{"formula": "Al2NiSc", "sg": "P4/mmm", "xc": "LDA", "calculated band gap [eV]": 0.00}
{"formula": "Kr", "sg": "Pm-3n", "xc": "RS-DDH", "calculated band gap [eV]": 11.74, "measured": "Kr (solid, Fm-3m): band gap 11.62 eV (4.2 K, exciton absorption series limit)"}
{"formula": "Ag3PS4", "sg": "Pmn21", "xc": "HSE06", "calculated band gap [eV]": 2.21, "measured": "band gap 2.43 eV (powder, diffuse reflectance)"}
{"formula": "NaZn2GaO4", "sg": "I-42m", "case": "+2% biaxial strain in the (110) plane", "xc": "PBEsol+U", "calculated band gap [eV]": 2.10}
{"formula": "Zn2BeCdO4", "sg": "I-42m", "xc": "GW (G0W0 from r²SCAN)", "calculated band gap [eV]": 2.82}
{"formula": "RuPSe", "sg": "P21/c", "xc": "LDA", "calculated band gap [eV]": 0.24}
{"formula": "CdMg2I6", "sg": "C2/m", "xc": "SCAN0", "calculated band gap [eV]": 4.46}
{"formula": "Mo2N", "sg": "R-3m", "case": "at 4 GPa", "xc": "HISS", "calculated band gap [eV]": 0.00, "measured": "Mo2N (phase not stated) at ambient pressure: band gap 0 eV (a metal, no gap)"}